First-principles data

Q: What does PBEsol0 give for wurtzite aluminum nitride in P6₃mc, hexagonal (-3% (112̄0) biaxial strain)?
A: The calculated minimum direct band gap is 6.254 eV.
Experimentally, unstrained AlN (wurtzite, P63mc) has a band gap of 6.2 eV (300 K, direct).

Task: estimate the SevenNet-l3i5 (machine-learned potential) result for fluorite-type CoSi2 in Fm-3m (-1% biaxial strain in the (111) plane).
Answer: cell volume per atom 12.8 Å³ per atom
Experiment gives unstrained CoSi2 (Fm-3m) a volume of 12.87 Å³/atom (diffraction).

Task: estimate the GGA-PBE result for FeCo₂NiB₄ in Pm, monoclinic (-4.5% (100) biaxial strain).
Answer: unit cell dimension a 4.118 Å, lattice parameter b 2.898 Å, lattice constant c 5.013 Å, mass density 7.652 g/cm3, mean distance to the closest neighbouring atom 1.920 Å and minimum first-shell coordination distance d_min of Ni 2.086 Å

Q: What does LDA give for ditungsten nitride (W₂N) in I4₁/amd, tetragonal (remark: doubtful)?
A: The cell volume per atom is 11.6 Å³ per atom.

Q: What does GGA-PBE give for FeCo₃B₄ in Pm, monoclinic?
A: The cell volume per atom is 7.8 Å³ per atom.

Q: What does r²SCAN give for HgS in P63mc (started as P63mc (form 2))?
A: The E_f is -0.19 eV atom⁻¹.
Measurements on HgS (P3121) find a formation enthalpy of -58.2 kJ/mol, or -0.302 eV/atom (298 K, red form).

Task: estimate the vdW-DF2 result for double perovskite Ba₂CoMoO₆.
Answer: cell volume per atom 14.3 Å³ per atom
Experimentally, it has a volume of 13.22 Å³/atom (diffraction).

Q: What does GGA-PBE give for a two-dimensional crystal of platinum diselenide (PtSe₂) (isotropic in-plane strain of +1.5%) (remark: doubtful: it includes the strain energy of another functional's geometry)?
A: The energy difference ΔE with respect to the unstrained lattice is -4.637 meV/atom.

Q: What does PW91 give for Ge₂N₂O in Cmc2₁, orthorhombic?
A: The effective mass of electrons is 0.33 mₑ.

Task: estimate the SevenNet-l3i5 (machine-learned potential) result for Y₂ScAlN₄ in P2/m, monoclinic (under 2 GPa pressure).
Answer: cell volume per atom 12.3 Å³ per atom

Q: What does GGA-PBEsol give for SbNbO₄ in P4/mmm, tetragonal?
A: The calculated band-gap energy is 0.00 eV.
As measured, SbNbO4 (Pna21) has a band gap of 3.1 eV (powder).

Q: What does rSCAN give for WRuP₂Br₂ in P6̄m2, hexagonal?
A: The density of states N(E) averaged over approximately EF ± 0.2 eV is 1.113 states/eV per atom.

Q: What does GGA-PBE give for SrPd in Cmcm, orthorhombic?
A: The density of states N(E) averaged over approximately EF ± 0.2 eV is 0.293 states/eV per atom, the orientationally averaged unscreened plasma frequency is 2.166 eV and the product of resistivity and electron mean free path, averaged over directions is 48.51 10⁻¹⁶ Ω m².

Q: What does rSCAN give for Sr₄SiIBr₃ in P4̄3m, cubic (remark: doubtful: it includes the strain energy of another functional's geometry)?
A: The E_f is -1.49 eV atom⁻¹.

Q: What does r²SCAN give for BTaO4 in I41/amd?
A: The mass density is 8.003 g/cm3, the mean distance to the closest neighbouring atom is 1.564 Å, the unit cell dimension a is 6.223 Å, the lattice constant c is 5.482 Å and the ⟨dNN⟩ (Ta site, 8-fold coordination) is 2.070 Å.
Experimentally, it has a density of 7.86 g/cm³ (behierite) and a = 6.213, c = 5.486 Å (zircon type).

Task: estimate the GFN1-xTB (tight binding) result for zinc-blende gallium phosphide.
Answer: E − EWZ -7.45 meV/atom

Task: estimate the GGA-PBEsol result for SiO2 in Ama2 (-2% biaxial strain in the (100) plane).
Answer: softest optical mode frequency at q = 0 (negative if unstable) 33.13 cm-1, ⟨ε∞⟩ 2.248 and mean long-wavelength refractive index 1.499
As measured, unstrained SiO2 (amorphous) has an electronic permittivity of 2.13 (293 K, square of refractive index) and a refractive index of 1.46 (infrared).

Task: estimate the MACE-MPA-0 (machine-learned potential) result for SnReS₂Se₂ in P3m1, trigonal (remark: doubtful: it includes the strain energy of another functional's geometry).
Answer: E_f -0.14 eV atom⁻¹

Task: estimate the GGA-PBE result for Li₂HfWO₆ in R3, rhombohedral.
Answer: mass density 7.214 g/cm3, mean distance to the closest neighbouring atom 1.961 Å, unit cell dimension a 5.199 Å, lattice constant c 13.93 Å and ⟨dNN⟩ (Hf site, 3-fold coordination) 2.009 Å

Q: What does MACE-MPA-0 (machine-learned potential) give for Hf₃Sn₃N₈ in R3̄m, rhombohedral?
A: The C44 is 59.85 GPa, the polycrystalline Poisson's ratio ν (Hill average) is 0.293, the polycrystalline longitudinal sound velocity is 5.481 km/s, the transverse elastic wave velocity in the polycrystal is 2.964 km/s and the Debye temperature from elastic wave velocities is 413.4 K.

Task: estimate the GGA-PBE result for Hf₂GeSiO₈ in Cmm2, orthorhombic (+3.6% shear, axes [001] and [100]).
Answer: effective mass of electrons 0.65 mₑ

Q: What does r²SCAN give for In₃Ga₂Al₃P₈ in Cm, monoclinic (-1.5% (001) biaxial strain)?
A: The cell volume per atom is 21.8 Å³ per atom.

Task: estimate the GGA-PBEsol result for wurtzite AlSb in P63mc (-1.5% biaxial strain in the (0001) plane).
Answer: calculated band-gap energy 0.94 eV
Experiment gives unstrained AlSb (phase not stated) a band gap of 1.6 eV (indirect, conduction minimum at X).

Q: What does PBE+D3 give for GaSbSeTe₂ in Imm2, orthorhombic (+1.5% uniaxial deformation along [001])?
A: The calculated band-gap energy is 0.00 eV.

Task: estimate the r²SCAN result for AgFeMn2O6 in R3 (remark: doubtful: it includes the strain energy of another functional's geometry).
Answer: E_f -1.59 eV atom⁻¹

Q: What does PBE+D3(BJ) give for aluminum thiophosphate (AlPS₄) in P222, orthorhombic?
A: The calculated minimum direct band gap is 2.629 eV.

Q: What does GGA-PBE give for cerussite (lead carbonate) (+2% (001) biaxial strain)?
A: The longest Pb–X distance (X = first-shell neighbor) is 2.862 Å and the out-of-plane strain ε⊥ for the (001) orientation is -2.113 %.

Task: estimate the PBE+U result for EuPdGa₃ in Cmcm, orthorhombic.
Answer: largest on-site spin moment 6.720 μB

Task: estimate the GGA-PBE result for Mg₂Sn₃O₈ in P6₃mc, hexagonal.
Answer: E_f -1.95 eV atom⁻¹

Q: What does CHGNet 0.3.0 (machine-learned potential) give for MgCd2HgO4 in R3m (remark: without LO-TO splitting)?
A: The ω_max(Γ) is 515 cm-1.

Q: What does GFN1-xTB (tight binding) give for zinc-blende Si₀.₅Ge₀.₅?
A: The isotropic shear modulus μ (Hill approximation) is 38.95 GPa, the Young's modulus E in the Hill approximation is 99.86 GPa and the relative energy E_rel (reference: R3̄m structure) is 18.94 meV/atom.

Q: What does r²SCAN give for iron (Fe) in Im3̄m, cubic (remark: doubtful)?
A: The cell volume per atom is 11.8 Å³ per atom.
Experiment gives Fe (Im-3m) a volume of 11.84 Å³/atom (diffraction).